DFT results

C18H12BrN3O3 (P-1) | HSE06+D3 | V/N: 10.4 Å3/atom
monoclinic ordered Pb₂CdTe₀.₅S₀.₅Se₂ (No. 5) | DFT-r2SCAN | V/N: 27.8 Å3/atom
orthorhombic carbon dioxide (CO₂) (No. 62) | SevenNet-0+D3(BJ) (machine-learned potential) | V/N: 13.8 Å3/atom [measured: CO2 (Pa-3): volume 14.82 Å³/atom (150 K, diffraction)]
double perovskite barium manganese tungstate (No. 225) | MS2 (remark: not the ground state) | V/N: 13.7 Å3/atom
GdYP2 (R-3m) | DFT-PBEsol | V/N: 22.3 Å3/atom
rhombohedral LiAg₂PCl₆ (No. 146) | r²SCAN+D3(BJ) | V/N: 31.3 Å3/atom
tetragonal Sc₄Bi₂PSe (No. 123) | DFT-r2SCAN | V/N: 23.5 Å3/atom
rhombohedral gallium(III) sulfide (Ga₂S₃) (No. 166), at 3 GPa | rVV10 | V/N: 18.5 Å3/atom [measured: Ga2S3 (Cc) at ambient pressure: volume 21.34 Å³/atom (294 K, diffraction)]
hexagonal LuSeH (No. 187) | BEEF-vdW | V/N: 16.0 Å3/atom
tetragonal Ba₂AsVN₄ (No. 99) | SevenNet-l3i5 (machine-learned potential) | V/N: 16.2 Å3/atom
WPt2Se3Te3 (Cm), at 4 GPa | rVV10 | V/N: 23.3 Å3/atom
CrIr3Ru2 (Amm2), -1.5% uniaxial strain along [010] | DFT-r2SCAN | V/N: 13.4 Å3/atom